Computed values

WRu5Al4 [P4/mmm] by OFR2 -> density of states within about 0.2 eV of the Fermi energy 0.738 states/eV per atom
trigonal Pd2CuSn2 [#164], in the Pd2AgSn2 lattice by HSE06 -> density of states within about 0.2 eV of the Fermi energy 0.253 states/eV per atom
trigonal GaPbO3 [#162] by LAK (remark: doubtful: it includes the strain energy of another functional's geometry) -> E_form -1.50 eV/atom
rhombohedral Ga4BP4Sb [#160], external pressure of 9 GPa by HSE06 -> mean atomic volume 18.4 A^3/atom
tetragonal molybdenum monoboride [#141], -0.8% isotropic strain within the (100) plane by HSE06 -> mean atomic volume 10.0 A^3/atom [observed: unstrained MoB (I41/amd): volume = 10.23 Å³/atom (diffraction)]
monoclinic ordered In0.25Al0.75As [#6] by PBEsol (remark: doubtful) -> me* 0.09 m0
hexagonal MgPdO3 [#182] by r2SCAN+D3(BJ) -> E_form -1.36 eV/atom
tetragonal Zr2Co [#140] by LAK (remark: doubtful: it includes the strain energy of another functional's geometry) -> E_form -0.02 eV/atom [observed: formation enthalpy = -79.19 kJ/mol (298 K, direct synthesis calorimetry)]
triclinic ordered InPSTe2.5Se0.5 [#1] by PET-OMAD-S+D3(BJ) (machine-learned potential) -> shear sound speed (polycrystalline) 1.486 km/s, Debye temperature derived from elastic moduli 163.6 K
hexagonal Ti3Mo3Ge2Si [#189], uniaxially strained by -2% along [0001] by HSE06 -> computed VBM–CBM gap 0.00 eV
trigonal Ba3In3Ge2SbO14 [#150] by r2SCAN -> me* 0.37 m0
trigonal HfPt2Se5Te [#156], -1.6% isotropic strain within the (0001) plane by HSE06+D3(BJ) -> computed Eg^dir 1.327 eV